Simulation summary

## Gd2MgPtO6 in P2_1/c, No. 14
DFT (r2SCAN) results
compression modulus: 177 GPa

## Gd3InO6 in R-3
DFT (r2SCAN) results
calculated energy gap: 3.88 eV

## SrZn2O3 in Immm, No. 71
DFT (r2SCAN) results
r²SCAN fraction of the positive part of CTE(300 K) compensated by modes with γ_i < 0: 0.00 %
r2SCAN full-QHA average linear CTE at 300 K: 15.2 ppm/K
largest principal value of the r²SCAN thermal expansion tensor at 300 K: 26.6 ppm/K
r²SCAN coefficient of thermal expansion along the direction of lowest expansion at 300 K: -2.5 ppm/K
r2SCAN linear CTE along the least expanding axis at 300 K: -2.5 ppm/K

## sodium fluoride (NaF) in Fm-3m, No. 225, temperature: 300
Boltzmann equation in PET-MAD, on a structure that the potential relaxed and DFT didn't results
proportion of lattice thermal conductivity due to interband phonon tunnelling at 300 K (Boltzmann transport, machine-learned interatomic potential): 1.00 %
Γ_4ph/Γ_total of heat-carrying modes (300 K, BTE, ML potential): 32.0 %
phonon mean free path at 50% cumulative lattice thermal conductivity at 300 K (BTE, machine-learning potential): 15.0 nm
a-axis lattice thermal conductivity at 300 K (BTE, machine-learned potential): 19.73 W/(m·K)
MLIP-based phonon thermal conductivity in the b direction at 300 K from Boltzmann transport theory: 19.73 W/(m·K)
phonon thermal conductivity along the c axis at 300 K from the BTE with an ML potential: 19.73 W/(m·K)
observed: thermal conductivity 10.5 W/(m K) (polycrystal, 273 K, pressed at 8000 atm), thermal conductivity 240 W/(cm K), or 24000 W/(m K) (single crystal, low-temperature peak maximum of an exceptionally pure crystal)

## KCu6P2 in P4/mmm, No. 123
DFT (r2SCAN) results
volume: 16.3 Å3/atom

## Ta2V3Ge in P6_3/mmc, No. 194
DFT (r2SCAN) results
volume: 14.9 Å3/atom

## Mn6CoOs in Cmmm, (221) surface
DFT (r2SCAN) results
surface formation energy: 2.08 J/m²

## Be2Ge2Sb3P in C2, No. 5
DFT (r2SCAN) results
theoretical density: 5.01 g/cm^3
E_hull (compound itself excluded from the hull): 53 meV/atom
cohesive energy (E_coh): 3.35 eV per atom

## Sc4MgIn3 in I4/mmm, No. 139, (211) slab
r2SCAN+rVV10 results
surface formation energy: 1.44 J/m²

## LiSb4Se7 in P-3m1, No. 164
r2SCAN+rVV10 results
intraband plasma frequency for a-axis polarisation: 1.92 eV
plasma frequency ω_p along b: 1.92 eV
unscreened plasma frequency along c: 0.96 eV
intraband plasma frequency maximised over crystal directions: 1.92 eV

## MnIrSi in Pnma, No. 62, (001) slab
DFT (r2SCAN) results
surface formation energy: 2.04 J/m²

## Ti2GaC MAX phase in P63/mmc
r2SCAN, quasi-harmonic to first order results
average linear CTE at 300 K (r2SCAN): 7.3 ppm/K
r²SCAN mean coefficient of linear thermal expansion (CLTE) between 300 and 1000 K: 8.34 ppm/K
thermodynamic Gruneisen parameter γ_th at T = 300 K from the r2SCAN meta-GGA: 1.32
thermal pressure coefficient αK_T at 300 K calculated with r²SCAN: 3.23 MPa/K

## Zn3SeS2 in Cc, No. 9, temperature: 900, bands: hse06, carriers: holes, doping: 19
AMSET without the carriers' screening of phonons (r2SCAN's bands fitted to HSE06's, without spin-orbit coupling) results
μ_p at 900 K from AMSET: 6 cm²/Vs
AMSET-calculated p-type mobility at 900 K along the axis with the second-highest mobility: 6 cm²/Vs
relative contribution of polar optical phonons to hole scattering in the pure crystal at 900 K: 93 %
intrinsic hole–polar-phonon scattering rate at 900 K: 307.7 per ps
μ_p from AMSET at 900 K and 10¹⁹ holes/cm³: 6 cm²/Vs
p-type conductivity at p = 10¹⁹ cm⁻³ and 900 K (AMSET): 9 S/cm

## YNi3ZnAl in P-62m, No. 189
r2SCAN, for the best-conducting or the mean polarisation results
E_pl of the lowest plasmon mode (best-conducting or average polarization): 14.61 eV

## ZnBeO2 in Pna2_1, No. 33
HSEsol results
volume: 8.8 Å3/atom

## BaHfS3 in Pnma, temperature: 100
r2SCAN+rVV10 results
c-axis phonon thermal conductivity κ_ph at T = 100 K (Boltzmann transport equation, r²SCAN meta-GGA): 4.94 W/(m·K)

## tetragonal lead bismuth niobate
DD-r2SCANH with spin-orbit coupling results
calculated energy gap: 2.70 eV
observed: PbBi2Nb2O9 (Cmc21): band gap 2.88 eV

## DyCu2Al in P6_3/mmc, No. 194
DFT (r2SCAN) results
r2SCAN electron-phonon resistivity at 300 K in the lowest-resistivity direction, including any SOC correction: 17.71 uOhm cm

## KMgAsO4 in R-3, No. 148
DFT (r2SCAN) results
modulus of rigidity (G): 33 GPa
E-modulus: 84 GPa

## Li2SrBr4 in C2/m, No. 12
r2SCAN+rVV10 results
calculated energy gap: 5.19 eV

## magnesium orthotellurate (Mg3TeO6) in R-3, No. 148, temperature: 300
Boltzmann equation in PET-MAD, on a structure that the potential relaxed and DFT didn't results
isotropic average of the lattice thermal conductivity κ_l at 300 K from MLP-based BTE calculations: 7.89 W/(m·K)
lattice thermal conductivity along the most conductive direction at 300 K from the Boltzmann transport equation with a machine-learned potential: 8.21 W/(m·K)
κ_L along the lowest-κ direction at 300 K (MLIP, BTE): 7.26 W/(m·K)
ratio of κ_L along the most conductive direction to that along the least conductive at 300 K (Boltzmann transport, ML interatomic potential): 1.13
isotropic average of κ_l at 300 K in the absence of isotopic disorder (MLFF-based Boltzmann transport calculation): 7.98 W/(m·K)
average phonon linewidth as a percentage of frequency at 300 K from a BTE calculation with a machine learning potential (MLP): 1.70 %

## AgCd2GaS4 in Pmn21
r2SCAN, for one domain at 0 K results
abs(d_33): 7.5 pC/N

## lithium zirconium nitride (Li2ZrN2) in P-3m1, No. 164
DFT (r2SCAN) results
high-frequency dielectric constant ε_∞ (r2SCAN): 6.81

## CsMo6Se7 in R-3, No. 148
DFT (r2SCAN) results
volume: 24.6 Å3/atom

## orthorhombic beryllium silicon nitride in Pna2_1, No. 33
hybrid DFT (HSE06) results
calculated energy gap: 6.51 eV

## K4ZnW3O12 in P-1, No. 2
hybrid DFT (HSE06) results
volume: 18.4 Å3/atom
observed: volume 17.56 Å³/atom (diffraction)

## BaLaCuO2(BO3) in P4bm, No. 100
DFT (r2SCAN) results
largest atomic magnetic moment: 0.51 μB
saturation magnetization: 0.00 T

## KCuZrTe3 in P2_1/m, No. 11
DFT (r2SCAN) results
volume: 30.6 Å3/atom

## Li7V5O12 in C2/m, No. 12
r2SCAN+U results
theoretical density: 3.92 g/cm^3
E_hull (compound itself excluded from the hull): 17 meV/atom

## Sc4SeS4 in C2/m, No. 12
phonons alone in r2SCAN, at 300 K results
r2SCAN electron mean free path at 300 K, including any spin-orbit correction: 4.6 nm
phonon contribution to the electrical resistivity at 300 K: 45.87 uOhm cm

## La4In2O in I4/mmm, No. 139
DFT-PBEsol results
theoretical density: 6.61 g/cm^3
E_hull (compound itself excluded from the hull): 130 meV/atom
electronic density of states at the Fermi level N(E_F): 0.81 per eV per atom

## MgHfN2 in I41/amd
hybrid DFT (HSE06) results
largest principal value of the lattice thermal conductivity tensor at 300 K (HSE06, phonon BTE): 16.17 W/(m·K)